Computed values

DFT (LDA) predicts that the (0001) surface of Mo3InS3 [P63/m] (11.1 Å film) (remark: doubtful: it includes the strain energy of another functional's geometry) has a surface energy of 1.2 J/m2.
DFT-PBEsol gives Y3CuZn2 [P4/mmm] an average DOS within approximately ±0.2 eV of the Fermi level of 0.974 states/eV per atom.
DFT-PBEsol predicts that rhenium replacing titanium (Re_Ti) in MoSi2-type Ti₂Pd (site fraction 1/18) has a substitutional energy of 1.1 eV.
MACE-MPA-0 (machine-learned potential) predicts that Mg₂NiCu [Fm-3m] has a Voigt–Reuss–Hill shear modulus of 28.85 GPa, a Young's modulus E in the Hill approximation of 76.47 GPa, a c11 of 86.44 GPa, a c12 of 66.20 GPa, a c44 of 56.21 GPa and a VRH Poisson's ratio of 0.325.
vdW-DF-cx predicts that a neutral aluminum vacancy defect (v_Al) in Sc₃InAl₂N₆ [P-3m1] (pure-element reservoirs, 48-atom supercell) (remark: doubtful: it includes the strain energy of another functional's geometry) has an energy of formation of 8.0 eV.
hybrid DFT (HSE06) predicts that selenium replacing phosphorus (Se_P) in SrMgPd₅P₂ [P4/mmm] (site fraction 1/8) (remark: doubtful: it includes the strain energy of another functional's geometry) has a substitutional energy of 0.4 eV.
MS0 gives an YGa₃Al₂(10-10) slab [P-3m1] (11.7 Å thin film) (remark: doubtful: it includes the strain energy of another functional's geometry) a surface energy of 1.2 J/m2.
DFT (r2SCAN) predicts that Mn₄AlSnC₂ [P-6m2] (remark: not the ground state; doubtful) has a c44 of 53.43 GPa, a VRH Poisson's ratio of 0.251, a polycrystalline longitudinal sound velocity of 5.340 km s⁻¹, an aggregate shear-wave velocity V_S of 3.078 km s⁻¹ and an elastic-constant Debye temperature T_D of 440.0 K.
Measurements on PbTe (rocksalt, Fm-3m) find a smallest direct gap of 0.32 eV (300 K). SCAN predicts that PbTe [P63/mmc] has a calculated E_g (direct) of 0.298 eV.
DFT-PBEsol predicts that a CaCu₂Si(11-20) slab [R-3m] (6.1 Å thin film) has a surface energy of 1.3 J/m2.
hybrid DFT (HSE06) gives neutral indium on the scandium site (In_Sc) (site 2 of 2) in Sc₂InAl₂N₅ [Imm2] (pure-element reservoirs, 50-atom supercell) an energy of formation of 5.2 eV.
Experiment gives Sc2Si2O7 (C2/m) a = 6.503, b = 8.498, c = 4.682 Å (structure refinement, on the paper's own axes). hybrid DFT (HSE06) predicts that thortveitite (Sc2Si2O7) [C2/m] has a unit-cell parameter a of 6.494 angstrom, a b-axis lattice constant of 8.513 angstrom and a lattice constant c of 4.688 angstrom.
r²SCAN+D3(BJ) gives Ge₄TeS₃Se₄ [P1] (remark: doubtful: it includes the strain energy of another functional's geometry) a ΔE_mix vs. P21/c GeSSe and P21/c GeTeSe of 11.33 meV/atom.
rVV10 predicts that a Np₂Se₅(001) slab [P4₂/nmc] (5.2 Å thin film) (remark: doubtful) has an electron work function of 4.5 eV.
vdW-DF-C09 gives antimony replacing tellurium (Sb_Te) in Y₂Se₂Te [Immm] (site fraction 1/7) (remark: doubtful) a calculated maximum gap around the Fermi energy of 0.751 eV.
HSE12s gives a Nb₄SiBi₂(101) slab [I4/mcm] (11.1 Å thin film) an electron work function of 3.9 eV.